Calculated properties

HSE predicts that ordered CuI₀.₅Br₀.₅ in P4/nmm, No. 129 has a computed Eg of 2.32 eV. r²SCAN gives Rh7Si6Te8 in P21/c a volume per atom of 19.6 A^3/atom. r²SCAN predicts that a hydrogen interstitial in ThCoGe₂Si in I4mm, No. 107 has a binding energy of an extra hydrogen atom to the host lattice of -0.68 eV, a lattice volume expansion due to a single hydrogen interstitial of 3.2 Å^3 and a change in total magnetic moment of the cell on adding one H atom of 0.00 μB. r2SCAN (on a learned potential's structures, which DFT didn't relax again where its forces were small, with any size correction from that potential's own relaxations) predicts that Na₃NO₄ in P-42₁c, No. 114 (ion: Na, by: vacancy, directions: 1) has a Na vacancy migration barrier of 0.06 eV. As measured, SrO2 (I4/mmm) has a volume of 13.76 Å³/atom (diffraction). r²SCAN predicts that SrO2 in Immm has a volume per atom of 15.2 A^3/atom. r2SCAN+rVV10 gives Nb₂SiTe₂ in I4/mmm, No. 139 a net spin moment of 0.00 μB per atom. r2SCAN+rVV10 predicts that KAs₄O₆Cl in P6/mmm, No. 191 has an E_form of -1.48 eV atom⁻¹. BEEF-vdW against the same mixture predicts that AcCuC in C2/m, No. 12 (compare: mixture) has a BEEF-vdW energy relative to the mixture of competing phases of 56 meV/atom. r²SCAN gives CuAlGe in R-3m, No. 166 a modulus of elasticity in shear of 30 GPa and a modulus of elasticity of 82 GPa. r²SCAN predicts that LiSi₅BO₁₂ in Cc, No. 9 has a volume per atom of 19.3 A^3/atom. r²SCAN gives the (112) surface of ThNi2B2C in I4/mmm (no spin) a γ_surf of 1.54 J/m^2. r²SCAN gives CsCaZrF7 in Cmcm an E_form of -3.97 eV atom⁻¹. r²SCAN gives HfPd₃ in Pm-3m, No. 221 a D_calc of 13.14 g/cc, an energy above the lowest-energy combination of other phases of 16 meV/atom, a cohesive energy of 5.55 eV atom⁻¹ and a DOS at EF of 0.13 per eV per atom. GGA-PBEsol gives cation-initiated Ga₂In₂As₃Sb on SiGe₃ under −1.2% strain an absolute strain in the barrier layer of 7.30 %. r²SCAN predicts that a (0001) slab of Hf₂IrPt₅ in P-62m, No. 189 has a γ_surf of 1.95 J/m^2. VASP (PBEsol) with Borisov's relation gives Cu–0.15% In with a grain size of 33 nm and Σ5(100) twist grain boundaries an activation energy for host-metal diffusion in the solute-covered grain boundary of 1.12 eV, a grain-interior solute concentration of 0.002 at%, an energy of the segregated relative to the unsegregated state of -0.681 eV and a log₁₀ of the time to failure in hours of 3.32.